Computed values

* RhPt$_{2}$Al$_{4}$ [R$\bar{3}$m]: AM05 average volume per atom 15.0 Å3/atom
* HfAg$_{2}$In [P2/m]: vdW-DF average DOS within approximately ±0.2 eV of the Fermi level 0.492 states/eV per atom, average v$_{F}$ 5.233 10⁵ m/s
* SrIrRh [Imma]: HSE06 average volume per atom 18.8 Å3/atom
* CaMnRhP$_{2}$ [I$\bar{4}$m2], +1% uniaxial strain along [100]: HSE06 lowest q = 0 optical phonon frequency ν$_{opt}$ (minus sign if imaginary) 178.4 1/cm
* MgCd$_{2}$Se$_{3}$ [P6$_{3}$mc]: r2SCAN (remark: without LO-TO splitting) top zone-centre optical mode 311 1/cm
* MgO2 [Immm]: HISS calculated bandgap 5.44 eV [observed: MgO2 (Pa-3): optical gap = 4.41 eV (nanostructure, UV-Vis absorption)]
* niobium diphosphide [C2/m], +0.5% biaxial strain in the (001) plane: PET-OMat-S (machine-learned potential) lowest q = 0 optical phonon frequency ν$_{opt}$ (minus sign if imaginary) 154.6 1/cm
* trigonal BaSi2 [P-3m1], +1.2% uniaxial strain along [0001]: WC average DOS within approximately ±0.2 eV of the Fermi level 0.357 states/eV per atom, average v$_{F}$ 5.871 10⁵ m/s, E$_{strain}$ 0.663 meV atom⁻¹, uniaxial stress (tension positive) 0.700 GPa
* Ga$_{4}$BiSb$_{3}$ [P$\bar{4}$3m]: r2SCAN average volume per atom 29.6 Å3/atom
* TaNb3AsP3 [Cm]: SOGGA average volume per atom 15.7 Å3/atom
* VInPF$_{6}$ [P3]: HSE06 calculated bandgap 3.62 eV
* LaScGa$_{2}$ [Fm$\bar{3}$m]: r2SCAN E$_{f}$ -0.59 eV per atom